Simulation summary

Calculations on ordered Hf₀.₅Ti₀.₅O₂ in I-4m2, No. 119 with MACE-MPA-0 (machine-learned potential) yield a volume per atom of 13 Å³ per atom.
With GW (G₀W₀@PBE), we obtain for TiCl4 in P2/c (on the lattice of HfCl4) a calculated direct band gap of 4.950 eV.
With PBE, we obtain for quartz-type GaPO₄ a volume per atom of 14 Å³ per atom. When it is measured, the volume is 12.60 Å³/atom (173 K, diffraction).
Calculations on trigonal Se in P3₂21, No. 154 (under biaxial strain of +0.8% in the (0001) plane) with r²SCAN+D3(BJ) yield a calculated direct band gap of 1.328 eV. In experiments on unstrained Se (P3221), the smallest direct gap is 1.95 eV (at an unstated temperature).
With B3LYP, we obtain for ordered ZnSe₀.₅Te₀.₅ in R3m, No. 160 a calculated direct band gap of 1.690 eV. In experiments on ZnSe0.5Te0.5 (alloy, F-43m), the band gap is 2.12 eV.
With r2SCAN, we obtain for Sn3N4 in I-43d a min. optical phonon freq. at Γ (imag. as negative) of 82.86 cm^-1.
With PBEsol, we obtain for a two-dimensional (2D) nanosheet of GeBiSbTe₄ a length of lattice vector a of 4.227 angstrom, a b-axis length of 7.328 angstrom, a ⟨d_NN⟩ of 2.952 angstrom, a thickness d from the bottommost to the topmost atom of 11.05 angstrom, a distance from tellurium to the closest atom in its first coordination shell of 2.798 angstrom and a longest Te bond length in the first coordination shell of 3.223 angstrom.
Calculations on a two-dimensional (2D) nanosheet of ordered Sn₀.₅Ge₀.₅Se with HSEsol yield a calculated energy gap of 1.2 eV.
With rSCAN, we obtain for NbNO in C2/m, No. 12 a calculated energy gap of 2.1 eV. Experiment gives NbNO (P21/c) an optical gap of 2.1 eV (at an unstated temperature, on a film).
Calculations on AgCuPdSn in F-43m, No. 216 with r2SCAN yield a D(E) averaged from about 0.2 eV below to about 0.2 eV above E_F of 0.316 states/eV per atom and an average Fermi velocity of 10.68 10⁵ m/s.
With PBEsol, we obtain for Fe₄Co in R-3m, No. 166 a D(E) averaged from about 0.2 eV below to about 0.2 eV above E_F of 0.577 states/eV per atom, a spin polarisation in the vicinity of the Fermi level of 4.33 % and a largest local magnetic moment (spin contribution) of 2.588 Bohr magnetons.
With PBEsol, we obtain for TiMoB₄ in Pmmm, No. 47 a density of 6.114 g/cm³, a ⟨d_NN⟩ of 1.949 angstrom, a length of lattice vector a of 3.042 angstrom, a b-axis length of 3.178 angstrom, a c-axis lattice parameter of 5.255 angstrom and a ⟨d_NN⟩ (Ti site, 12-fold coordination) of 2.361 angstrom.
Calculations on In5Cl9 in R-3c (at 3 GPa) with PBEsol yield a (V − V_0)/V_0 of -11.58 %.
With PBEsol, we obtain for YScInN₃ in Cmmm, No. 65 a length of lattice vector a of 4.684 angstrom, a b-axis length of 14.02 angstrom, a c-axis lattice parameter of 4.668 angstrom, a density of 6.299 g/cm³ and a ⟨d_NN⟩ of 2.287 angstrom.
With LDA, we obtain for ordered Zr₀.₂₅Ti₀.₇₅O₂ in P-4m2, No. 115 (under biaxial strain of -1.2% in the (001) plane) a calculated direct band gap of 2.164 eV.
With PBEsol, we obtain for CsCdAs₃O₆ in R3, No. 146 (remark: doubtful) a hole effective mass (harmonic mean over directions) of 1.080 m₀.
Calculations on ordered Cd₀.₅Zn₀.₅S in P3m1, No. 156 with PBEsol yield a volume per atom of 22 Å³ per atom.
With r2SCAN, we obtain for Ba3NAs in Pm-3m (+1% uniaxial strain along [111], other dimensions held) (remark: doubtful: two programs disagree under PBEsol) a min. optical phonon freq. at Γ (imag. as negative) of -188.1 cm^-1.
Calculations on HfZrTi₂S₈ in C2/m, No. 12 (in the HfZrSn₂S₈ lattice) with r2SCAN yield a calculated energy gap of 0.4 eV.
With GW (G₀W₀@PBE), we obtain for YGaN2 in P3m1 (on the lattice of InGaN2) a calculated direct band gap of 2.491 eV.
With PET-OMAD-S (machine-learned potential), we obtain for GeScSb₃Te₇ in P3m1, No. 156 (remark: doubtful: it includes the strain energy of another functional's geometry) a formation energy per atom of -0.3 eV atom⁻¹.
With PET-MAD-S 1.6+D3(BJ) (machine-learned potential), we obtain for KCuO₂ in Cmcm, No. 63 a volume per atom of 17 Å³ per atom. As measured, it has a volume of 17.39 Å³/atom (diffraction).
With PBE, we obtain for TiHfCN in P4/mmm, No. 123 (under biaxial strain of +2% in the (001) plane) (remark: without LO-TO splitting) a highest-frequency Γ mode without LO–TO splitting of 584 cm^-1.
Calculations on chalcostibite-type CuSbSe₂ (under biaxial strain of -2% in the (010) plane) with PW91 yield a calculated energy gap of 0.4 eV. Experimentally, unstrained CuSbSe2 (Pnma) has a band gap of 1.09 eV (approximate value).